Simulation summary

magnesium cadmium zinc oxide Mg2CdZnO4 (space group P3m1), P3m1 ordered phase, 10% dissimilar pairs
functional: PBE+D3(BJ)
computed band gap: 0.84 eV

ordered Cd0.5Zn0.5Te (space group P3m1), +1.6% axial strain in the [1-100] direction
functional: DFT-PBEsol
volume: 31.2 Å³/atom

Fe2Ga4Ge4MoW (space group I-42m)
functional: DFT (LDA)
volume: 15.2 Å³/atom

LuTaO4 (space group P-4m2)
functional: DFT-HSE06
computed band gap: 3.80 eV

Mo3NbS7Se (space group P3m1)
functional: GFN1-xTB (tight binding)
remark: doubtful: it relaxed to a cell whose proportions differ from the given one's by over 8%
density of states within about 0.4 eV of the Fermi level: 0.235 states/eV per atom

GeSiS4 (space group I-4)
functional: GLLB-SC
computed band gap: 3.92 eV

AsAuLi2Se4 (space group P-42m), fixed AuLi2AsS4 cell
functional: DFT-HSE06
remark: doubtful: the step to a band edge, which was taken from another method's bands, may not hold here
computed smallest direct gap: 0.782 eV

intermetallic GaHg (space group P213), +2% axial strain in the [001] direction
functional: DFT (LDA)
density of states within about 0.2 eV of the Fermi level: 0.425 states/eV per atom

BaMoO8SrW (space group I-4), fixed BaCaMoWO8 cell
functional: DFT-PBE
computed smallest direct gap: 4.088 eV

intermetallic Co6PdNi (space group Pm)
functional: DFT-PBEsol
volume: 11.0 Å³/atom

CsCl-type RbBr (space group Pm-3m), +2.25% uniaxial strain along [110]
functional: DFT-r2SCAN
energy relative to the unstrained cell: 1.115 meV/atom
uniaxial stress, positive in tension: 0.469 GPa

Hg3Se4Sn2Te (space group I4mm)
functional: PET-MAD-S 1.6 (machine-learned potential)
elastic constant C44: 14.29 GPa

InGa2PAs2 (space group P3m1), +2% uniaxial strain along [11-20]
functional: DFT-HSE06
remark: doubtful: the step to a band edge, which was taken from another method's bands, may not hold here
computed smallest direct gap: 0.384 eV

Ge4HfSi4Ti2Zr (space group C222), +1.5% axial strain in the [010] direction
functional: DFT-r2SCAN
density of states within about 0.4 eV of the Fermi level: 0.342 states/eV per atom
energy relative to the unstrained cell: 3.393 meV/atom
uniaxial stress, positive in tension: 4.854 GPa

Mg6SeTe5 (space group Cmmm)
functional: DFT-r2SCAN
remark: without LO-TO splitting
top optical phonon: 214 cm-1

ScGaO3 (space group R3c)
functional: MACE-MPA-0 (machine-learned potential)
volume: 11.0 Å³/atom

chalcopyrite CuInSe2 (space group I-42d), +0.75% biaxial strain in the (001) plane
functional: DFT-r2SCAN
energy relative to the unstrained cell: 0.530 meV/atom
mean in-plane stress, positive in tension: 0.457 GPa

AlBiInP (space group R3m)
functional: MACE-MPA-0 (machine-learned potential)
remark: without LO-TO splitting
top optical phonon: 384 cm-1

calcite-type BGaO3 (space group R-3c)
functional: DFT (LDA)
remark: without LO-TO splitting
top optical phonon: 1255 cm-1

Ni
functional: DFT-PBEsol
volume: 10.4 Å³/atom
experiment: volume = 10.94 Å³/atom (293 K, diffraction)

ferroelectric LiO3Ta (space group R3c)
functional: DFT-PBEsol
static permittivity: 40.4
experiment: static permittivity = 46 (single crystal, approximate typical value)

C3Ge2 (space group R3m), -2% isotropic strain within the (0001) plane
functional: optB88-vdW
density of states within about 0.2 eV of the Fermi level: 0.148 states/eV per atom

Mg2CdZn3O6 (space group Cm), +0.5% biaxial strain in the (001) plane
functional: DFT-PBEsol
longest distance from Cd to its first shell of neighbours: 2.165 Å
strain normal to the (001) plane: -0.764 %

Nb4S4Si, atomically thin sheet
functional: AM05
remark: doubtful
work function: 5.33 eV